Relaxed structures from a DFT study of Mo on Pb's site in PbS (Fm-3m)

They can include metastable forms and reference structures, such as a clean host or a free molecule. Learned potentials proposed many of the starting structures, and made any amorphous part.

A periodic cell (MoPb26S27), relaxed in HSE06 with forces of up to 0.10 eV/Å left:
54
Lattice="8.9129 0 -8.9129 0 8.9129 -8.9129 8.9129 8.9129 0" pbc="T T T"
Pb 11.919 11.87 -17.772
S 8.83 8.862 -15.392
S 11.844 11.88 -14.904
S 14.809 14.85 -14.93
Pb 6.017 8.929 -14.834
Pb 8.975 11.885 -14.831
Pb 14.909 11.913 -14.805
Pb 11.952 14.846 -14.803
S 5.862 8.892 -11.961
S 11.803 8.909 -11.955
S 8.851 5.933 -11.93
S 8.851 11.847 -11.92
S 14.795 11.847 -11.95
S 11.816 14.858 -11.933
Pb 8.972 2.981 -11.791
Pb 11.939 5.943 -11.826
Pb 6.01 5.968 -11.832
Pb 3 8.932 -11.814
Pb 8.996 8.944 -11.811
Pb 6.002 11.886 -11.829
Pb 11.947 11.916 -11.834
Pb 8.98 14.901 -11.782
S 8.834 2.491 -8.976
S 5.923 5.924 -8.985
S 11.831 5.93 -8.965
S 2.441 8.879 -8.998
S 15.167 8.869 -8.991
S 5.888 11.83 -8.976
S 8.864 15.285 -8.986
Pb 6.044 2.982 -8.866
S 8.922 8.944 -8.918
Pb 12.016 8.929 -8.857
Mo 17.803 8.923 -8.925
S 11.806 11.851 -8.949
Pb 6.055 14.884 -8.859
Pb 2.99 6 -8.845
Pb 8.995 6.053 -8.835
Pb 6.026 8.927 -8.835
Pb 8.994 11.927 -8.842
S 5.911 2.936 -6.021
S 2.909 5.942 -6.006
S 8.865 5.903 -6.013
S 5.876 8.896 -6.019
S 11.808 8.916 -6.025
S 8.879 11.832 -5.997
Pb 3.033 3 -5.896
Pb 6.009 5.936 -5.901
Pb 0.077 5.998 -5.93
Pb 3.019 8.918 -5.904
Pb 8.974 8.942 -5.814
S 2.896 2.945 -3.011
S 5.885 5.932 -3.035
Pb 6.034 8.917 -2.891
S 8.836 8.883 -2.691

A periodic cell (MoPb26S27, net moment 4 μB), relaxed in HSE06:
54
Lattice="8.9129 0 -8.9129 0 8.9129 -8.9129 8.9129 8.9129 0" pbc="T T T"
Pb 11.895 11.873 -17.776
S 8.887 8.897 -15.302
Pb 8.97 11.874 -14.853
S 11.848 11.884 -14.896
S 14.825 14.85 -14.928
Pb 6.035 8.922 -14.846
Pb 11.951 14.864 -14.798
S 8.852 5.948 -11.937
S 5.882 8.898 -11.948
S 11.799 8.91 -11.924
S 8.853 11.845 -11.931
S 14.795 11.858 -11.947
S 11.818 14.855 -11.919
Pb 8.962 2.972 -11.788
Pb 6.002 5.964 -11.836
Pb 11.934 5.951 -11.827
Pb 2.99 8.925 -11.8
Pb 8.971 8.926 -11.839
Pb 5.993 11.881 -11.842
Pb 11.934 11.903 -11.832
Pb 8.967 14.878 -11.79
S 8.866 2.537 -8.959
S 5.905 5.939 -8.979
S 15.176 8.89 -8.986
S 5.891 11.833 -8.977
S 8.871 15.265 -8.969
Pb 6.046 2.968 -8.872
Pb 2.985 5.983 -8.856
Pb 8.979 5.981 -8.854
S 11.824 5.957 -8.942
S 2.531 8.911 -8.943
Pb 5.995 8.923 -8.863
S 8.919 8.919 -8.915
Pb 11.94 8.926 -8.864
Pb 8.976 11.878 -8.857
S 11.809 11.858 -8.937
Pb 6.045 14.875 -8.869
S 5.917 2.953 -6.013
S 8.89 5.937 -6.017
S 2.932 5.952 -5.987
S 5.907 8.904 -6.032
S 11.812 8.921 -6.017
S 8.895 11.84 -6.011
Pb 3.035 2.99 -5.887
Pb 6.011 5.946 -5.903
Pb 0.066 5.984 -5.937
Pb 3.009 8.923 -5.915
Pb 8.968 8.93 -5.89
Pb 6.002 11.899 -5.9
S 2.904 2.959 -3.001
S 5.878 5.93 -3.038
Pb 5.997 8.921 -2.925
S 8.844 8.9 -2.659
Mo 8.875 8.902 -0.045

A periodic cell (MoPb26S27, charge -2), relaxed in HSE06:
54
Lattice="8.9129 0 -8.9129 0 8.9129 -8.9129 8.9129 8.9129 0" pbc="T T T"
Pb 11.777 11.612 -17.602
Mo 9.841 9.473 -17.293
S 8.831 8.943 -15.159
Pb 11.648 9.126 -15.001
S 14.811 14.848 -14.887
Pb 14.865 11.903 -14.833
S 11.873 12.09 -14.684
S 14.856 11.915 -11.952
Pb 5.964 5.96 -11.855
S 8.885 5.96 -11.901
S 5.956 8.931 -11.91
Pb 8.933 8.932 -11.859
Pb 14.866 8.926 -11.87
S 8.905 11.919 -11.884
S 11.856 14.848 -11.893
Pb 11.893 5.954 -11.819
S 11.883 8.914 -11.759
Pb 5.943 11.874 -11.823
Pb 11.894 11.882 -11.825
Pb 8.949 14.893 -11.815
S 3.028 8.715 -9.07
S 8.877 8.767 -9.039
S 6.098 11.841 -8.958
S 8.829 2.688 -8.884
S 5.919 5.897 -8.949
Pb 8.965 5.963 -8.886
S 11.822 5.952 -8.92
Pb 6.017 8.915 -8.946
Pb 11.942 8.864 -8.919
S 14.795 8.855 -8.942
Pb 14.856 11.806 -8.866
Pb 8.912 11.945 -8.886
S 11.943 11.868 -8.853
S 8.88 14.75 -8.917
Pb 11.888 14.738 -8.879
Pb 5.989 14.869 -8.892
S 5.882 2.993 -5.953
Pb 8.939 2.972 -5.996
Pb 0.026 5.966 -5.981
S 2.905 6.013 -5.975
S 8.866 5.96 -5.956
S 5.986 8.911 -5.955
Pb 14.813 8.956 -6.04
Pb 2.989 3.017 -5.894
Pb 5.922 6.014 -5.935
Pb 11.889 6.003 -5.93
Pb 8.883 8.949 -5.87
S 11.909 9.006 -5.905
S 8.84 11.94 -5.899
Pb 11.853 8.941 -3.052
S 5.92 5.966 -3.003
S 8.891 8.945 -3.024
Pb 0.029 2.937 -2.914
S 2.941 2.966 -2.934

A periodic cell (MoPb26S27, charge -2, net moment 4 μB), relaxed in HSE06:
54
Lattice="8.9129 0 -8.9129 0 8.9129 -8.9129 8.9129 8.9129 0" pbc="T T T"
Pb 11.968 11.878 -17.731
Mo 9.639 9.755 -17.646
S 8.912 8.919 -15.225
Pb 6.078 8.928 -14.899
S 11.84 11.894 -14.87
S 14.816 14.86 -14.886
Pb 11.954 8.919 -14.785
Pb 8.979 11.922 -14.805
Pb 14.936 11.892 -14.78
Pb 11.936 14.874 -14.794
S 8.886 5.947 -11.938
S 5.917 8.908 -11.904
Pb 8.951 8.923 -11.857
S 11.858 8.905 -11.903
S 8.882 11.872 -11.947
S 14.827 11.868 -11.946
S 11.849 14.867 -11.93
Pb 9.011 2.94 -11.751
Pb 6.009 5.945 -11.824
Pb 11.922 5.939 -11.828
Pb 3.008 8.931 -11.789
Pb 6.014 11.894 -11.828
Pb 11.933 11.87 -11.82
Pb 8.97 14.88 -11.785
S 11.776 5.843 -8.958
S 8.834 8.836 -9.029
S 11.734 11.784 -8.957
S 5.873 11.867 -8.993
S 8.832 14.753 -8.951
S 8.611 3.045 -8.928
S 5.835 5.941 -8.931
Pb 8.924 5.988 -8.887
S 2.954 8.696 -8.902
Pb 6.008 8.903 -8.898
S 14.731 8.886 -8.916
Pb 11.855 14.801 -8.862
Pb 6.019 14.883 -8.866
Pb 11.93 8.898 -8.849
Pb 8.899 11.924 -8.834
Pb 14.767 11.869 -8.846
S 5.883 2.967 -5.984
S 2.923 5.932 -5.977
S 8.868 5.947 -5.987
Pb 0.054 6.009 -5.978
Pb 3.029 2.982 -5.864
Pb 6.001 5.956 -5.894
S 5.896 8.909 -5.941
S 11.843 8.9 -5.941
S 8.86 11.889 -5.95
Pb 8.988 8.947 -5.83
S 2.97 2.976 -3.021
S 5.909 5.962 -2.998
S 8.9 8.878 -2.979
Pb 6.044 8.915 -2.874

A periodic cell (MoPb26S27, charge -2, net moment 4 μB), relaxed in HSE06:
54
Lattice="8.9129 0 -8.9129 0 8.9129 -8.9129 8.9129 8.9129 0" pbc="T T T"
S 8.942 8.918 -15.245
Pb 6.004 8.917 -14.906
S 14.874 14.863 -14.893
S 11.904 11.875 -14.844
Pb 11.904 14.857 -14.841
Pb 5.948 5.951 -11.884
S 8.878 5.952 -11.893
S 5.937 8.911 -11.897
Pb 8.913 8.918 -11.89
S 11.857 8.91 -11.874
S 8.885 11.861 -11.88
Pb 11.879 11.895 -11.879
S 14.841 11.873 -11.903
S 11.851 14.863 -11.874
Pb 8.913 2.965 -11.845
Pb 2.928 8.918 -11.828
Pb 8.92 14.867 -11.832
S 5.943 5.955 -8.952
S 15.227 8.902 -8.956
S 8.915 2.544 -8.916
Pb 5.987 2.967 -8.921
Pb 11.843 2.963 -8.915
Pb 8.925 5.944 -8.907
S 11.867 5.965 -8.901
S 2.589 8.92 -8.891
Pb 5.943 8.918 -8.92
S 8.915 8.914 -8.918
Pb 11.898 8.915 -8.902
S 5.953 11.857 -8.944
Pb 8.919 11.887 -8.913
S 11.874 11.869 -8.89
Pb 6 14.864 -8.915
Pb 11.855 14.866 -8.899
S 8.904 15.273 -8.931
S 5.969 2.963 -5.971
Pb 8.918 2.962 -5.991
S 8.935 5.958 -5.967
S 5.96 8.911 -5.976
S 11.879 8.915 -5.953
Pb 5.954 11.893 -5.952
S 8.946 11.868 -5.956
Pb 8.935 14.867 -5.979
Pb 2.983 2.969 -5.937
Pb 5.963 5.935 -5.943
S 2.982 5.951 -5.941
Pb 2.984 8.909 -5.938
Pb 8.93 8.915 -5.934
S 2.947 2.962 -2.953
Pb 5.934 2.973 -2.985
Pb 2.977 5.934 -2.96
S 5.915 5.949 -3.003
Pb 5.946 8.918 -2.975
S 8.877 8.902 -2.607
Mo 8.911 8.909 -0.01

A periodic cell (MoPb26S27, charge +4), relaxed in DD-RSH-CAM with forces of up to 0.12 eV/Å left:
54
Lattice="8.9129 0 -8.9129 0 8.9129 -8.9129 8.9129 8.9129 0" pbc="T T T"
S 8.893 8.911 -15.375
Pb 8.909 11.858 -14.852
S 11.889 11.868 -14.86
S 14.896 14.874 -14.907
Pb 8.916 5.963 -14.846
Pb 14.832 11.913 -14.842
Pb 11.907 14.815 -14.838
S 8.89 5.941 -11.886
S 5.942 8.906 -11.896
Pb 8.941 8.921 -11.892
S 11.89 8.912 -11.89
S 8.896 11.882 -11.879
Pb 11.901 11.911 -11.911
S 14.861 11.854 -11.886
Pb 14.839 14.815 -11.905
S 11.838 14.873 -11.852
S 8.916 2.39 -8.92
S 5.95 5.938 -8.941
S 11.877 5.941 -8.903
Pb 2.985 5.963 -8.917
Pb 8.925 5.981 -8.906
Pb 14.855 5.969 -8.912
S 2.463 8.911 -8.936
Pb 5.934 8.92 -8.893
S 8.915 8.914 -8.916
Pb 11.893 8.911 -8.94
S 15.369 8.916 -8.899
Pb 8.909 11.848 -8.924
Pb 2.979 11.858 -8.924
S 5.956 11.884 -8.934
S 11.879 11.884 -8.895
Pb 14.843 11.865 -8.915
S 8.917 15.428 -8.92
S 5.993 2.954 -5.986
S 8.93 5.943 -5.96
S 2.97 5.971 -5.952
Pb 2.968 8.914 -5.953
S 8.937 11.882 -5.958
Pb 2.995 3.012 -5.925
Pb 5.928 5.912 -5.921
S 5.941 8.912 -5.946
Pb 8.895 8.911 -5.935
S 11.888 8.918 -5.945
Pb 14.839 8.916 -5.931
Pb 2.987 0.003 -2.989
Pb 5.924 3.014 -2.996
Pb 2.998 5.915 -2.99
S 5.939 5.958 -2.981
Pb 8.924 5.973 -2.976
Pb 5.951 8.914 -2.966
Pb 8.921 11.862 -2.988
S 2.934 2.954 -2.929
S 8.935 8.916 -2.47
Mo 8.909 8.906 -0.005

A periodic cell (MoPb26S27, charge +2, net moment 2 μB), relaxed in DD-RSH-CAM:
54
Lattice="8.9129 0 -8.9129 0 8.9129 -8.9129 8.9129 8.9129 0" pbc="T T T"
S 8.876 8.896 -15.335
S 11.864 11.85 -14.883
S 14.842 14.876 -14.913
Pb 5.956 8.923 -14.841
Pb 14.872 11.918 -14.828
Pb 11.918 14.842 -14.83
Pb 5.976 5.932 -11.859
S 8.878 5.965 -11.899
Pb 2.994 8.922 -11.878
S 5.923 8.902 -11.908
Pb 8.952 8.936 -11.864
S 11.873 8.905 -11.911
S 8.891 11.823 -11.875
S 14.84 11.833 -11.902
Pb 5.968 11.916 -11.866
Pb 11.92 11.919 -11.876
S 11.831 14.875 -11.902
Pb 8.945 2.978 -11.818
Pb 14.905 8.925 -11.843
Pb 8.95 14.875 -11.824
S 5.933 5.963 -8.952
S 2.498 8.895 -8.957
S 8.899 2.511 -8.934
Pb 6.014 2.976 -8.889
Pb 11.867 2.973 -8.9
Pb 2.978 5.96 -8.895
Pb 8.953 5.995 -8.88
S 11.814 5.961 -8.939
Pb 5.971 8.935 -8.883
S 8.919 8.921 -8.915
Pb 11.886 8.932 -8.914
S 15.296 8.899 -8.905
S 5.956 11.824 -8.939
S 11.828 11.824 -8.926
Pb 8.943 11.959 -8.89
Pb 6.009 14.875 -8.885
S 8.885 15.258 -8.947
S 5.944 2.925 -5.985
Pb 8.934 2.972 -5.968
S 2.935 5.965 -5.984
S 8.892 5.965 -6.018
Pb 2.951 8.918 -5.971
S 5.92 8.905 -5.959
S 11.867 8.911 -5.967
S 8.906 11.825 -6.004
Pb 3.007 3.002 -5.915
Pb 5.969 5.927 -5.91
Pb 0.027 5.961 -5.943
Pb 8.92 8.934 -5.948
S 2.933 2.925 -2.974
Pb 3.012 5.927 -2.952
S 5.912 5.958 -3.004
S 8.928 8.899 -2.535
Mo 8.896 8.898 -0.023

A periodic cell (MoPb26S27, charge +1, net moment 3 μB), relaxed in DD-RSH-CAM:
54
Lattice="8.9129 0 -8.9129 0 8.9129 -8.9129 8.9129 8.9129 0" pbc="T T T"
Pb 11.878 11.865 -17.793
S 8.903 8.901 -15.272
Pb 5.994 8.92 -14.853
Pb 8.956 11.865 -14.87
S 11.858 11.867 -14.887
S 14.841 14.86 -14.923
Pb 14.891 11.898 -14.831
Pb 11.931 14.858 -14.817
S 8.866 5.956 -11.904
S 5.91 8.902 -11.918
Pb 8.95 8.93 -11.87
S 11.811 8.904 -11.881
S 8.871 11.836 -11.896
Pb 5.98 11.892 -11.853
Pb 11.917 11.899 -11.858
S 14.814 11.854 -11.93
S 11.82 14.86 -11.903
Pb 8.946 2.96 -11.802
Pb 5.984 5.949 -11.849
Pb 2.983 8.921 -11.841
Pb 8.95 14.885 -11.809
S 5.927 5.956 -8.964
S 15.209 8.899 -8.952
S 5.935 11.835 -8.959
S 8.879 15.26 -8.952
S 8.888 2.532 -8.944
Pb 6.031 2.959 -8.889
Pb 2.984 5.979 -8.876
Pb 8.965 6.02 -8.868
S 11.809 5.961 -8.94
S 2.559 8.9 -8.929
Pb 5.965 8.93 -8.888
S 8.918 8.924 -8.916
Pb 11.942 8.928 -8.897
S 11.821 11.84 -8.933
Pb 8.959 11.897 -8.875
Pb 6.024 14.884 -8.885
S 5.935 2.942 -6.004
S 2.936 5.95 -5.983
S 8.89 5.962 -6.023
S 5.953 8.904 -6.018
S 11.847 8.911 -5.987
S 8.897 11.841 -6.011
Pb 3.015 2.987 -5.907
Pb 5.984 5.945 -5.914
Pb 0.047 5.979 -5.937
Pb 2.98 8.921 -5.943
Pb 8.938 8.929 -5.893
S 2.913 2.943 -2.983
S 5.897 5.944 -3.021
Pb 3.008 5.945 -2.938
Pb 5.98 8.921 -2.942
S 8.876 8.899 -2.624
Mo 8.897 8.907 -0.022

A periodic cell (MoPb26S27, net moment 2 μB), relaxed in DD-RSH-CAM:
54
Lattice="8.9129 0 -8.9129 0 8.9129 -8.9129 8.9129 8.9129 0" pbc="T T T"
Pb 11.893 11.874 -17.79
S 8.9 8.914 -15.301
Pb 6.009 8.917 -14.852
Pb 8.957 11.874 -14.852
S 11.849 11.881 -14.895
S 14.84 14.866 -14.926
Pb 14.903 11.897 -14.818
Pb 11.95 14.859 -14.795
S 8.858 5.949 -11.921
S 5.89 8.898 -11.939
Pb 8.956 8.92 -11.85
S 11.809 8.913 -11.901
S 8.862 11.846 -11.924
Pb 5.982 11.884 -11.855
S 14.806 11.855 -11.937
S 11.819 14.865 -11.905
Pb 8.951 2.96 -11.801
Pb 5.986 5.949 -11.847
Pb 2.982 8.917 -11.826
Pb 11.927 11.899 -11.843
Pb 8.959 14.873 -11.802
S 8.875 2.53 -8.956
S 5.914 5.947 -8.972
S 15.188 8.889 -8.975
S 5.907 11.842 -8.969
S 8.873 15.276 -8.962
Pb 6.031 2.96 -8.883
Pb 2.982 5.971 -8.868
Pb 8.974 5.992 -8.858
S 11.826 5.969 -8.934
S 2.532 8.917 -8.931
Pb 5.984 8.918 -8.879
S 8.917 8.916 -8.917
Pb 11.96 8.925 -8.874
Pb 8.969 11.872 -8.865
S 11.814 11.859 -8.93
Pb 6.033 14.872 -8.878
S 5.931 2.955 -6.014
S 2.934 5.956 -5.986
S 8.897 5.963 -6.009
S 5.93 8.913 -6.022
S 11.826 8.922 -6.005
S 8.902 11.854 -6.015
Pb 3.029 2.982 -5.895
Pb 5.995 5.937 -5.909
Pb 0.055 5.972 -5.94
Pb 3.011 8.915 -5.911
Pb 8.961 8.923 -5.873
S 2.906 2.956 -2.988
S 5.89 5.941 -3.028
Pb 3.014 5.94 -2.928
Pb 5.981 8.917 -2.941
S 8.855 8.891 -2.646
Mo 8.88 8.908 -0.039

A periodic cell (MoPb26S27, charge +3, net moment 1 μB), relaxed in DD-RSH-CAM:
54
Lattice="8.9129 0 -8.9129 0 8.9129 -8.9129 8.9129 8.9129 0" pbc="T T T"
S 8.896 8.913 -15.325
S 11.898 11.868 -14.856
Pb 14.844 11.9 -14.853
Pb 11.893 14.829 -14.855
S 14.896 14.874 -14.908
S 8.891 5.959 -11.864
S 5.945 8.909 -11.891
Pb 8.935 8.916 -11.892
S 11.892 8.913 -11.895
S 8.899 11.862 -11.858
Pb 11.893 11.901 -11.906
S 14.856 11.856 -11.889
Pb 14.861 14.831 -11.889
Pb 8.928 14.879 -11.857
S 11.841 14.874 -11.854
S 8.916 2.501 -8.92
Pb 5.966 2.953 -8.914
S 5.971 5.956 -8.943
Pb 8.924 5.97 -8.911
S 11.856 5.961 -8.904
S 2.512 8.912 -8.942
Pb 5.947 8.916 -8.9
S 8.917 8.914 -8.92
Pb 11.886 8.911 -8.937
S 15.322 8.914 -8.899
S 5.977 11.865 -8.936
Pb 8.909 11.856 -8.926
S 11.862 11.87 -8.897
Pb 5.978 14.88 -8.908
Pb 11.868 14.875 -8.923
S 8.918 15.326 -8.92
Pb 8.906 2.948 -5.982
S 5.992 2.952 -5.986
S 2.977 5.969 -5.951
S 8.935 5.963 -5.984
Pb 2.956 8.914 -5.968
S 11.889 8.918 -5.95
S 8.943 11.867 -5.978
Pb 8.915 14.875 -5.969
Pb 5.939 0.001 -5.94
Pb 2.974 2.997 -5.948
Pb 5.94 5.926 -5.93
S 5.941 8.913 -5.946
Pb 8.899 8.911 -5.945
Pb 2.983 0.001 -2.985
Pb 0.008 2.954 -2.956
Pb 5.941 2.998 -2.983
Pb 2.991 5.926 -2.985
S 5.936 5.957 -2.984
Pb 5.968 8.912 -2.955
S 2.938 2.952 -2.933
S 8.938 8.914 -2.518
Pb 2.942 2.947 -0.019
Mo 8.916 8.913 -0.006

A periodic cell (MoPb26S27), relaxed in DD-RSH-CAM:
54
Lattice="8.9129 0 -8.9129 0 8.9129 -8.9129 8.9129 8.9129 0" pbc="T T T"
S 8.842 8.842 -15.414
S 11.84 11.883 -14.908
S 14.814 14.848 -14.922
Pb 6.011 8.928 -14.838
Pb 8.972 11.87 -14.834
Pb 14.904 11.91 -14.806
Pb 11.947 14.847 -14.804
S 5.867 8.9 -11.954
S 11.798 8.916 -11.954
S 8.85 5.945 -11.925
S 8.856 11.845 -11.913
S 14.8 11.855 -11.946
S 11.823 14.855 -11.932
Pb 8.971 2.975 -11.795
Pb 11.933 5.946 -11.829
Pb 6.007 5.97 -11.832
Pb 2.997 8.929 -11.821
Pb 8.993 8.936 -11.794
Pb 5.994 11.886 -11.835
Pb 11.947 11.914 -11.836
Pb 8.977 14.889 -11.778
S 8.852 2.496 -8.967
S 5.932 5.94 -8.979
S 11.831 5.939 -8.956
S 2.424 8.896 -8.991
S 15.173 8.868 -8.981
S 5.899 11.825 -8.969
S 8.859 15.321 -8.984
Mo 8.891 0.025 -8.918
Pb 6.046 2.973 -8.871
S 8.922 8.932 -8.92
Pb 12.003 8.92 -8.867
Pb 3.002 11.866 -8.865
Pb 8.983 11.912 -8.854
S 11.802 11.858 -8.939
Pb 6.058 14.871 -8.865
Pb 2.98 5.996 -8.848
Pb 8.991 6.056 -8.836
Pb 6.043 8.912 -8.84
S 5.92 2.946 -6.023
S 2.915 5.946 -5.998
S 8.867 5.904 -6.011
S 5.88 8.902 -6.022
S 11.804 8.917 -6.028
S 8.883 11.841 -5.999
Pb 3.038 2.998 -5.891
Pb 6.006 5.939 -5.904
Pb 0.076 5.981 -5.944
Pb 3.024 8.915 -5.903
Pb 8.963 8.934 -5.826
S 2.9 2.952 -3.007
S 5.883 5.934 -3.04
Pb 6.027 8.915 -2.896
S 8.84 8.878 -2.678

A periodic cell (MoPb26S27, net moment 4 μB), relaxed in DD-RSH-CAM:
54
Lattice="8.9129 0 -8.9129 0 8.9129 -8.9129 8.9129 8.9129 0" pbc="T T T"
Pb 11.893 11.872 -17.778
S 8.894 8.904 -15.297
Pb 8.968 11.873 -14.853
S 11.851 11.882 -14.892
S 14.829 14.853 -14.927
Pb 6.032 8.919 -14.849
Pb 11.946 14.861 -14.801
S 8.855 5.954 -11.929
S 5.887 8.902 -11.943
Pb 8.964 8.921 -11.851
S 11.801 8.912 -11.918
S 8.854 11.846 -11.924
S 14.798 11.858 -11.943
S 11.818 14.857 -11.911
Pb 8.958 2.973 -11.791
Pb 11.932 5.949 -11.833
Pb 5.999 5.961 -11.839
Pb 2.986 8.923 -11.803
Pb 5.988 11.883 -11.846
Pb 11.929 11.9 -11.835
Pb 8.96 14.875 -11.794
S 8.87 2.536 -8.953
S 5.912 5.945 -8.977
S 15.179 8.892 -8.981
S 5.898 11.834 -8.977
S 8.875 15.269 -8.967
Pb 6.042 2.967 -8.875
Pb 2.984 5.981 -8.856
Pb 8.975 5.974 -8.857
S 11.825 5.966 -8.941
S 2.537 8.918 -8.934
Pb 5.984 8.918 -8.87
S 8.918 8.917 -8.916
Pb 11.943 8.922 -8.871
Pb 8.971 11.877 -8.863
S 11.807 11.863 -8.934
Pb 6.042 14.87 -8.875
S 5.922 2.954 -6.012
S 8.893 5.943 -6.016
S 2.938 5.953 -5.984
S 5.915 8.906 -6.029
S 11.816 8.922 -6.014
S 8.899 11.84 -6.013
Pb 3.033 2.988 -5.891
Pb 6.008 5.944 -5.904
Pb 0.065 5.982 -5.938
Pb 3.008 8.919 -5.916
Pb 8.962 8.921 -5.89
Pb 5.998 11.896 -5.905
S 2.905 2.96 -2.998
S 5.881 5.934 -3.035
Pb 5.989 8.915 -2.932
S 8.847 8.902 -2.657
Mo 8.879 8.902 -0.043

A periodic cell (MoPb26S27, charge -2), relaxed in DD-RSH-CAM:
54
Lattice="8.9129 0 -8.9129 0 8.9129 -8.9129 8.9129 8.9129 0" pbc="T T T"
Pb 11.815 11.64 -17.606
Mo 9.855 9.461 -17.321
S 8.852 8.955 -15.228
Pb 11.694 9.114 -14.965
S 14.816 14.852 -14.886
Pb 14.849 11.9 -14.841
S 11.857 12.082 -14.679
Pb 5.953 5.959 -11.864
S 8.888 5.967 -11.89
S 5.954 8.932 -11.913
Pb 8.936 8.938 -11.872
Pb 14.871 8.932 -11.877
S 8.903 11.927 -11.886
S 14.859 11.914 -11.95
S 11.857 14.864 -11.871
Pb 8.938 2.948 -11.83
Pb 11.889 5.958 -11.823
S 11.876 8.931 -11.77
Pb 5.933 11.878 -11.841
Pb 11.905 11.887 -11.814
Pb 8.937 14.907 -11.813
S 8.879 8.759 -9.051
S 3.037 8.711 -9.043
S 14.784 8.843 -8.952
Pb 6.034 8.894 -8.955
S 6.09 11.827 -8.962
S 8.842 2.653 -8.861
S 5.922 5.89 -8.939
S 11.818 5.92 -8.9
Pb 8.948 5.955 -8.9
Pb 11.93 8.865 -8.908
Pb 14.864 11.793 -8.878
Pb 8.92 11.924 -8.886
S 8.879 14.724 -8.902
Pb 11.875 14.717 -8.883
Pb 5.979 14.859 -8.899
S 11.936 11.848 -8.836
Pb 14.826 8.956 -6.051
S 5.893 2.997 -5.952
Pb 8.92 3.033 -5.955
S 2.905 6.026 -5.964
S 5.963 8.914 -5.967
Pb 8.928 14.878 -5.983
Pb 2.991 3.015 -5.895
Pb 5.905 6.012 -5.944
S 8.867 5.969 -5.948
Pb 11.886 6.012 -5.925
Pb 8.895 8.959 -5.886
S 11.9 9.008 -5.907
S 8.844 11.948 -5.897
Pb 11.856 8.943 -3.055
S 5.921 5.971 -2.991
S 8.886 8.96 -3.034
S 2.935 2.975 -2.914

A periodic cell (MoPb26S27, charge -2, net moment 2 μB), relaxed in DD-RSH-CAM:
54
Lattice="8.9129 0 -8.9129 0 8.9129 -8.9129 8.9129 8.9129 0" pbc="T T T"
Pb 11.883 11.883 -17.783
S 8.927 8.942 -15.278
Pb 6.046 8.931 -14.855
Pb 8.96 11.88 -14.86
S 11.885 11.881 -14.857
S 14.855 14.871 -14.899
Pb 11.934 8.923 -14.813
Pb 14.907 11.906 -14.819
Pb 11.937 14.863 -14.799
Pb 5.974 5.964 -11.852
S 8.867 5.958 -11.887
S 5.91 8.908 -11.914
Pb 8.949 8.925 -11.852
S 11.832 8.924 -11.896
Pb 14.886 8.928 -11.859
Pb 5.972 11.885 -11.862
S 8.872 11.855 -11.904
S 14.826 11.875 -11.912
S 11.843 14.873 -11.888
Pb 8.951 2.977 -11.801
Pb 11.917 5.938 -11.83
Pb 2.975 8.921 -11.777
Pb 11.919 11.905 -11.833
Pb 8.954 14.865 -11.801
S 5.916 5.974 -8.961
S 15.186 8.916 -8.977
S 5.93 11.874 -8.956
S 8.893 2.543 -8.947
Pb 6.022 2.978 -8.878
S 11.839 5.948 -8.901
Pb 2.966 5.981 -8.861
Pb 8.954 5.969 -8.868
S 2.547 8.913 -8.898
Pb 5.973 8.928 -8.873
S 8.913 8.925 -8.912
Pb 11.929 8.928 -8.857
Pb 8.962 11.894 -8.87
S 11.843 11.868 -8.899
Pb 6.021 14.872 -8.873
S 8.869 15.277 -8.937
S 5.945 2.973 -5.984
S 8.931 5.989 -5.964
S 5.934 8.915 -5.996
S 11.854 8.919 -5.963
S 8.932 11.907 -5.988
Pb 3.025 2.984 -5.894
S 2.974 5.946 -5.939
Pb 5.995 5.945 -5.908
Pb 0.051 5.979 -5.938
Pb 8.966 8.923 -5.888
S 2.931 2.975 -2.976
S 5.912 5.953 -3.003
S 8.855 8.905 -2.618
Mo 8.883 8.91 -0.028

A periodic cell (MoPb26S27, charge -2, net moment 4 μB), relaxed in DD-RSH-CAM:
54
Lattice="8.9129 0 -8.9129 0 8.9129 -8.9129 8.9129 8.9129 0" pbc="T T T"
S 8.95 8.919 -15.235
Pb 6.004 8.911 -14.907
S 14.876 14.86 -14.895
S 11.906 11.876 -14.843
Pb 11.911 14.858 -14.836
S 8.875 5.958 -11.885
S 5.944 8.909 -11.89
Pb 8.911 8.921 -11.88
S 11.85 8.914 -11.866
Pb 14.854 8.922 -11.89
S 8.886 11.858 -11.877
Pb 11.878 11.9 -11.883
S 14.836 11.875 -11.906
S 11.851 14.859 -11.871
Pb 14.854 14.862 -11.895
Pb 8.907 2.964 -11.84
Pb 2.928 8.912 -11.83
Pb 8.924 14.864 -11.834
S 5.951 5.959 -8.956
S 15.215 8.897 -8.964
S 8.918 2.548 -8.915
Pb 5.992 2.963 -8.925
Pb 11.84 2.965 -8.91
Pb 8.926 5.96 -8.908
S 11.862 5.966 -8.898
S 2.598 8.922 -8.884
Pb 5.954 8.921 -8.923
S 8.915 8.914 -8.918
Pb 11.887 8.911 -8.901
S 5.954 11.856 -8.944
Pb 8.917 11.872 -8.914
S 11.871 11.864 -8.891
Pb 5.997 14.864 -8.909
Pb 11.855 14.87 -8.903
S 8.904 15.269 -8.931
S 5.971 2.961 -5.974
Pb 8.921 2.962 -5.992
S 8.939 5.96 -5.973
S 5.967 8.915 -5.981
S 11.875 8.916 -5.959
Pb 5.953 11.901 -5.95
S 8.946 11.863 -5.96
Pb 8.929 14.87 -5.977
Pb 2.987 2.968 -5.933
S 2.982 5.949 -5.94
Pb 5.964 5.933 -5.944
Pb 2.985 8.911 -5.934
Pb 8.934 8.912 -5.944
Pb 5.934 2.97 -2.988
Pb 2.973 5.935 -2.96
S 5.917 5.949 -3
S 2.946 2.962 -2.948
S 8.87 8.898 -2.618
Mo 8.909 8.911 -0.01
